Simulation summary

compound	symmetry	system	method	remark	result	experimental value
MnP-type PdSi	No. 62	-	SevenNet-0 (machine-learned potential)	doubtful: it relaxed to a cell whose proportions differ from the given one's by over 8%	volume 15 Å^3/atom	volume = 14.51 Å³/atom (diffraction)
fluorite-type SrCl2	Fm-3m	(111) surface, 4.0 Å film	PBE+D4	-	ionization energy 7.2 eV	-
orthorhombic InOBr	No. 59	germanium-on-indium substitution (Ge_In), 1 in 8	PBE+D3(BJ)	doubtful: the moment doesn't fit the electron count, so bands are partly filled on this k-mesh	calculated maximum gap around the Fermi energy 1.349 eV; calculated E_gap (HOMO-LUMO) 0.000 eV	-
BiSbSe3	-	two-dimensional (2D) nanosheet	GGA-PBE	-	formation enthalpy -0.3 eV atom⁻¹	-
tetragonal MoFePt2(110) surface	No. 123	7.7 Å film	GGA-PBE	-	net magnetic moment μ 0.8 μ_B/atom	-
trigonal Na3Cl2I	No. 164	selenium-on-iodine substitution (Se_I), 1 in 4	PBEsol0	-	calculated maximum gap around the Fermi energy 2.842 eV; calculated E_gap (HOMO-LUMO) 0.000 eV; largest single-site spin moment (m_max) 0.487 μB	-
tetragonal HfTi2N3(110) surface	No. 139	4.4 Å film	GGA-PBE	-	surface energy per unit area 1.4 J/m^2	-
tetragonal CuO	No. 131	-	r²SCAN	-	D(E) averaged from about 0.2 eV below to about 0.2 eV above E_F 0.547 states/eV per atom; mean carrier speed at the Fermi energy 3.005 10⁵ m/s	-
monoclinic Sn2GeSSe5	No. 8	two-dimensional (2D) nanosheet, 3 layers	PBEsol+D3(BJ)	-	calculated minimum vertical band gap 0.386 eV	-
trigonal PtS2	No. 164	two-dimensional (2D) nanosheet, 1 layer	MS2	-	orientationally averaged effective hole mass (harmonic average) 1.712 m₀	-
elpasolite Rb2NaCoF6(110) surface	-	6.1 Å film	revPBE	doubtful: the cell isn't fully relaxed	calculated bandgap energy 0.0 eV	-
L12 MnZn3	Pm-3m	(111) surface, 4.4 Å film	GGA-PBEsol	not the ground state; doubtful	spin polarisation in the vicinity of the Fermi level -52.10 %	-